Calculated properties

- CdSe in R3m: Stillinger-Weber (force field) mean atomic volume 28 A^3/atom; vs measured: CdSe (P63mc): volume = 28.05 Å³/atom (diffraction)
- RbKSrCr2O8 in R3m: DFT (r2SCAN) mean atomic volume 15 A^3/atom
- LaLu5IrSe2 in Amm2: DFT (r2SCAN) formation energy -0.9 eV per atom
- La3ScBiSb3 in Amm2: DFT-PBEsol DOS near EF (about ±0.2 eV) 0.166 states/eV per atom
- Sn2BO3Br in P321: hybrid DFT (HSE06) formation energy -1.6 eV per atom
- CrPb in P21: DFT (r2SCAN) DOS near EF (about ±0.2 eV) 0.417 states/eV per atom, max. atomic spin moment ms 4.001 μ_B
- SrPdCl6 in R-3m: PET-MAD-S 1.6 (machine-learned potential) (remark: doubtful: it relaxed to a cell whose proportions differ from the given one's by over 8%) elastic stiffness constant C44 20.54 GPa, Hill-averaged Poisson ratio 0.133, longitudinal sound speed in the polycrystalline material 3.180 km/s, transverse wave speed cT in a polycrystalline solid 2.068 km/s, Debye temperature ΘD from the average sound velocity 217.5 K
- CoZr4N5 in I4/m, spins antiparallel between neighbouring (001) planes: hybrid DFT (HSE06) (remark: doubtful) ΔE vs. the FM-initialized calculation 44.13 meV per Co atom
- MgCdZnSe3 in P63mc: MACE-MPA-0 (machine-learned potential) bulk modulus K 46 GPa
- W3Mo2 in Fmmm, under uniaxial strain of -0.75% in the [001] direction: DFT (r2SCAN) distance from tungsten to the furthest atom in its first coordination sphere 2.753 Å, avg. transverse strain εT 0.229 %
- Fe2Si8As3P5 in P1, P1 ordering, 42% unlike pairs: hybrid DFT (HSE06) calculated direct band gap 1.973 eV, E − E(P1 order, 58% unlike pairs) -0.116 meV per atom
- Sr2SnO4 in P42/ncm, under uniaxial strain of -1% in the [001] direction: DFT-PBEsol mean atomic volume 15 A^3/atom
- TaRuNiPt in Pmmm: RPA@r2SCAN formation energy -0.5 eV per atom
- C20H17ClN2O4 in P1, under 2 GPa pressure: MGGAC (remark: doubtful) hole effective mass (harmonic mean over directions) 3.092 mₑ
- Pd5S in C2/m: hybrid DFT (HSE06) formation energy -0.2 eV per atom
- V2IrNi2Si4 in P3m1, under uniaxial strain of +2% in the [0001] direction, other dimensions fixed: DFT (r2SCAN) DOS near EF (about ±0.2 eV) 0.370 states/eV per atom, spin polarization ratio near the Fermi energy 38.51 %, max. atomic spin moment ms 1.159 μ_B
- HfZr2S5Te in P1, +1% biaxial strain in the (001) plane: r2SCAN+D3(BJ) mean atomic volume 25 A^3/atom
- Cs2KVBr6 in Fm-3m: AM05 (remark: doubtful: the average over energy may be far from the value at the Fermi level itself, and can even change the other way) DOS near EF (about ±0.2 eV) 0.779 states/eV per atom
- Hf3VCo2Ge3 in Amm2: rSCAN DOS near EF (about ±0.2 eV) 0.743 states/eV per atom
- GePb11 in P31m: hybrid DFT (HSE06) calculated band-gap energy 0.0 eV
- SnO2 in P21/c: DFT-PBEsol (remark: doubtful) hole effective mass (harmonic mean over directions) 3.345 mₑ
- PbBi2Ta2O9 in I4/mmm: DFT-PBEsol hole effective mass (harmonic mean over directions) 0.838 mₑ, 50th-percentile optical transition energy 5.874 eV
- WMo2O8 in P-3m1, biaxial ε∥ = +2%, (001) plane: DFT (LDA) DOS near EF (about ±0.4 eV) 0.302 states/eV per atom
- TiTe3 in P21/m, under uniaxial strain of +3% in the [100] direction, other dimensions fixed: v2-sregTM calculated band-gap energy 0.0 eV
- MgIrNiGa in F-43m: hybrid DFT (HSE06) mean atomic volume 13 A^3/atom
- Ga2TaSbO8 in Cmmm: r2SCAN0 calculated direct band gap 4.667 eV
- PdPt5 in C2/m, -2.25% uniaxial strain along [010], other dimensions held: DFT-PBEsol DOS near EF (about ±0.2 eV) 1.695 states/eV per atom, strain energy Es 9.963 meV per atom, uniaxial stress (tension positive) -10.29 GPa
- SnIn2Se4 in R3m, R3m ordering, 10% unlike pairs: rev-vdW-DF2 mean atomic volume 26 A^3/atom
- Cu6InSn in P-6m2, (0001)-plane biaxial strain: +1.5%, cell clamped out of plane: DFT-PBEsol DOS near EF (about ±0.2 eV) 0.312 states/eV per atom, strain energy Es 4.463 meV per atom, average of the two in-plane principal stresses (tension taken as positive) 3.668 GPa
- Si2SO3 in C2, C2 ordering, 38% unlike pairs: RPA@r2SCAN formation energy -2.5 eV per atom
- TiNiAl6 in C2/m: DFT (LDA) mean atomic volume 14 A^3/atom
- C6H7NSe3 in P21/m: HISS calculated direct band gap 2.054 eV